| Compound | Symmetry | System | Method | Result | experimental value |
|---|---|---|---|---|---|
| ε-cobalt | P4₁32 | - | DFT (r2SCAN) | D(E) averaged from about 0.4 eV below to about 0.4 eV above EF 0.907 states/eV per atom; spin polarization around the Fermi energy -71.79 %; largest atomic spin magnetic moment 1.946 μ_B | Co (P63/mmc): ordered moment = 1.71 μB (powder, for Co) |
| BaIn₂ | Imma | - | HISS | D(E) averaged from about 0.4 eV below to about 0.4 eV above EF 0.190 states/eV per atom | - |
| Sr₄Au₆AlGa | Fmm2 | - | DFT (LDA) | D(E) averaged from about 0.4 eV below to about 0.4 eV above EF 0.520 states/eV per atom | - |
| FePdSb | P4/nmm | collinear uudd ordering | DFT (PBEsol) | D(E) averaged from about 0.4 eV below to about 0.4 eV above EF 0.803 states/eV per atom; largest atomic spin magnetic moment 2.361 μ_B; total energy with respect to the ferromagnetically initialised state 38.03 meV per Fe atom | - |